| formula | symmetry | method | remark | mean atomic volume [A^3/atom] | measured |
|---|---|---|---|---|---|
| C2K12SeTe | P2/m | DFT (PBEsol) | doubtful | 44.1 | - |
| HfSSe | C2/m | DFT-LDA | - | 22.1 | - |
| Ga3O7P | R3m | SevenNet-0 (machine-learned potential) | - | 11.5 | volume = 10.98 Å³/atom (293 K, diffraction) |
| Al6O12W | R-3 | MACE-MPA-0 (machine-learned potential) | - | 9.3 | - |
| PtCdAl4 | R-3m | DFT (PBEsol) | - | 18.6 | - |
| AgCs2F6Ga | Fm-3m | SevenNet-0 (machine-learned potential) | - | 18.0 | - |
| tetragonal SrTiO3 | I4/mcm | r2SCAN+D3(BJ)-ATM | - | 11.8 | volume = 11.84 Å³/atom (diffraction) |
| Al6As5In2N3 | Pm | r2SCAN meta-GGA | - | 18.3 | - |
| Pt4GeSi | C2/m | PET-OMAD-S (machine-learned potential) | - | 15.8 | - |
| AlGaInO6Sc | Cm | DFT-LDA | - | 11.5 | - |
| hcp metallic lead | - | rev-vdW-DF2 | - | 30.8 | volume = 29.31 Å³/atom (diffraction) |
| AsGa2N | P3m1 | DFT (PBEsol) | - | 16.6 | - |
| diamond cubic elemental silicon | - | RPBE | - | 20.9 | volume = 20.02 Å³/atom (diffraction) |
| PVZr | Pnma | PET-MAD-S 1.6 (machine-learned potential) | - | 15.4 | volume = 15.39 Å³/atom (diffraction) |
| GaInPSb | P3m1 | DFT (PBEsol) | - | 27.0 | - |
| GeSiW | Cmcm | DFT (PBE) | - | 14.6 | - |
| NbO5Ta | Pmn2_1 | DFT-LDA | - | 13.6 | - |
| AgIn3Na2S6 | C2/m | DFT-LDA | - | 19.6 | - |
| In3Ni2 | P-3m1 | DFT (PBEsol) | - | 17.2 | volume = 17.65 Å³/atom (diffraction) |
| diamond-cubic germanium | Fd-3m | DFT-LDA | - | 21.9 | volume = 22.63 Å³/atom (298 K, diffraction) |
| CsCl-type CsBr | Pm-3m | revPBE+D3 | - | 44.1 | - |
| Al3PAs2 | P3m1 | DFT (PBEsol) | - | 22.1 | - |
| WGe2 | I4/mmm | r2SCAN meta-GGA | - | 15.1 | - |
| cubic double perovskite caesium silver indium bromide | - | MACE-MPA-0 (machine-learned potential) | - | 35.5 | - |